DFT results

1. Cs2PbCl2At2 (I4/mmm), at a pressure of 3 GPa: HSE12s (remark: without LO-TO splitting) maximum zone-center phonon frequency (no LO-TO splitting) 180 cm^-1
2. YZrInGa (P4mm): TPSS density of states within about 0.2 eV of the Fermi energy 0.891 states/eV per atom
3. Sr3S2Te (P-3m1): PBEsol formation energy -2.0 eV per atom
4. Al4SnSiSe2 (I-4): PET-OMat-S (machine-learned potential) bulk modulus B_0 50 GPa
5. ScTiCo4 (F-43m), in the ScHfCo4 lattice: PBEsol density of states within about 0.2 eV of the Fermi energy 1.299 states/eV per atom, spin polarisation of the electronic states near the Fermi level -35.26 %, maximum site-projected spin moment 0.842 μB
6. FeNiSi2 (P4/mmm): PBEsol+DMFT maximum PM-phase persistent d-shell moment 0.500 μB, largest instantaneous d-electron local moment 1.665 μB, quasiparticle mass enhancement 1.637
7. TaVSi2 (P2/m): LDA density of states within about 0.2 eV of the Fermi energy 0.630 states/eV per atom, average Fermi velocity 4.919 10⁵ m/s
8. LiCaN (P42/mmc): PBEsol harmonic mean of the directional hole effective masses 0.590 m_e, G_VRH 40.05 GPa, Hill-averaged Young's modulus 100.8 GPa, single-crystal elastic constant C11 151.9 GPa, single-crystal elastic constant C12 30.04 GPa
9. KNa2H3 (Immm): r2SCAN lowest zone-centre optic mode frequency (negative when imaginary) 69.78 cm^-1, mean clamped-ion dielectric constant 2.722, n_avg (long-wavelength limit, mean over directions) 1.650
10. CaLaAgS3 (P21/m): rSCAN electron effective mass m* 0.52 m_e
11. TaCoRh (C2/m): rev-vdW-DF2 density of states within about 0.4 eV of the Fermi energy 0.744 states/eV per atom
12. Tl2PbI4 (C2/m): r2SCAN formation energy -0.9 eV per atom
13. palladium diantimonide (Pnnm): LDA formation energy -0.3 eV per atom
14. delafossite copper indium oxide (R-3m): MACE-MPA-0 (machine-learned potential) volume per atom 14 Å³ per atom [expt.: volume = 13.60 Å³/atom (diffraction)]
15. VNbCSn (P-3m1): PBEsol bulk modulus B_0 167 GPa
16. SnHfSi2O8 (P2/m): N12 harmonic mean of the directional hole effective masses 1.606 m_e